Calculated properties

| Formula | Space group | Case | measured | Theory | Remark | Result |
|---|---|---|---|---|---|---|
| orthorhombic SiS2 | - | Pt atom occupying a Si lattice site (Pt_{Si}), substitution level 1/16 | - | GAM | doubtful | calculated largest gap near E_F 1.571 eV |
| La2OSe2 | No. 72 | Te atom occupying a Se lattice site (Te_{Se}), substitution level 1/12 | - | HSE | - | calculated largest gap near E_F 1.352 eV; calculated HOMO-LUMO gap 1.352 eV |
| ZrS3 | No. 11 | Ag atom occupying a Zr lattice site (Ag_{Zr}), doped with 12.5% silver | undoped ZrS3 (P21/m): band gap = 1.91 eV | HSE06+D3(BJ) | doubtful | calculated largest gap near E_F 0.556 eV |
| Tl3BO3 | No. 176 | - | - | HSE | - | calculated largest gap near E_F 2.113 eV; calculated HOMO-LUMO gap 2.113 eV |
| Sc3Ga3Al2N8 | No. 35 | - | - | HSE | - | calculated largest gap near E_F 3.711 eV; calculated HOMO-LUMO gap 3.711 eV |
| MgGeP2 | No. 115 | neutral Mg vacancy defect (Vac_{Mg}), 32-atom simulation cell | undoped MgGeP2 (sphalerite, F-43m): band gap = 2.0 eV | MS0 | - | calculated largest gap near E_F 0.624 eV; calculated HOMO-LUMO gap 0.000 eV |
| MgZn5SSe5 | No. 6 | neutral Se vacancy defect (Vac_{Se}) (site 2 of 5), 24-atom simulation cell | - | GW (G0W0@r²SCAN) | - | calculated largest gap near E_F 2.288 eV; calculated HOMO-LUMO gap 2.288 eV |
| Bi2Se3O10 | No. 15 | Sb atom occupying a Se lattice site (Sb_{Se}) (3-fold site), substitution level 1/6 | - | AM05 | - | calculated largest gap near E_F 1.975 eV; calculated HOMO-LUMO gap 0.222 eV |
| RbBaHgBi | No. 216 | - | - | HSE | - | calculated largest gap near E_F 0.973 eV; calculated HOMO-LUMO gap 0.973 eV |
| HfGaF5 | No. 15 | - | - | DD-RSH-CAM | - | calculated largest gap near E_F 7.076 eV; calculated HOMO-LUMO gap 7.076 eV |
| zinc-blende ZnS | F-43m | Au substituting for Zn, 12.5% Au | undoped ZnS (β, F-43m): band gap = 3.6 eV (0 K) | TM | - | calculated largest gap near E_F 1.476 eV; calculated HOMO-LUMO gap 0.000 eV |
| AgCd2InSe4 | No. 121 | - | - | HSE | - | calculated largest gap near E_F 1.181 eV; calculated HOMO-LUMO gap 1.181 eV |
| K2AgSb | No. 63 | - | - | r²SCAN50 | - | calculated largest gap near E_F 3.626 eV; calculated HOMO-LUMO gap 3.626 eV |
| layered LiNbO2 | - | Re atom occupying a Li lattice site (Re_{Li}), substitution level 1/8 | - | HISS | - | calculated largest gap near E_F 1.640 eV; calculated HOMO-LUMO gap 1.640 eV |
| Al2B4N5P | No. 1 | S atom occupying a N lattice site (S_{N}) (site 2 of 3), substitution level 1/15 | - | LDA | doubtful: the moment doesn't fit the electron count, so bands are partly filled on this k-mesh | calculated largest gap near E_F 1.390 eV; calculated HOMO-LUMO gap 0.000 eV |
| wurtzite-derived MgGeN2 | - | Zn atom occupying a Ge lattice site (Zn_{Ge}), substitution level 1/8 | MgGeN2 (Pna21): band gap = 4.28 eV (film, optical transmittance) | GGA-PBEsol | - | calculated largest gap near E_F 2.299 eV; calculated HOMO-LUMO gap 0.000 eV |
| Ca2SnS4 | No. 55 | neutral Sn vacancy defect (Vac_{Sn}), 28-atom simulation cell | undoped Ca2SnS4 (orthorhombic): band gap = 2.32 eV | GGA-PBEsol | doubtful: the moment doesn't fit the electron count, so bands are partly filled on this k-mesh | calculated largest gap near E_F 0.761 eV; calculated HOMO-LUMO gap 0.000 eV |
| ZrSi2O6 | No. 15 | - | - | r²SCAN | - | calculated largest gap near E_F 5.588 eV; calculated HOMO-LUMO gap 5.588 eV |
| CdHg2Te3 | No. 25 | neutral Cd vacancy defect (Vac_{Cd}), 24-atom simulation cell | - | HSE | - | calculated largest gap near E_F 0.545 eV; calculated HOMO-LUMO gap 0.000 eV |
| CdZn5Se4Te2 | No. 8 | Hg atom occupying a Zn lattice site (Hg_{Zn}) (site 5 of 5), substitution level 1/15 | - | evGW0@r²SCAN | - | calculated largest gap near E_F 1.618 eV; calculated HOMO-LUMO gap 1.618 eV |
| ZrGeO4 | No. 15 | Ru atom occupying a Zr lattice site (Ru_{Zr}), substitution level 1/4 | - | MS2 | - | calculated largest gap near E_F 1.058 eV; calculated HOMO-LUMO gap 0.593 eV |
| InGaO3 II | - | - | InGaO3 (β-Ga2O3 type, C2/m): band gap = 3.3 eV (approximate) | HSE | - | calculated largest gap near E_F 3.309 eV; calculated HOMO-LUMO gap 3.309 eV |
| ScBiSe3 | No. 160 | - | - | r²SCAN+D3(BJ) | - | calculated largest gap near E_F 1.474 eV; calculated HOMO-LUMO gap 1.474 eV |
| In3TiGa5Sb9 | Cc | far pair | - | r²SCAN+D3(BJ) | - | calculated largest gap near E_F 0.258 eV; calculated HOMO-LUMO gap 0.258 eV |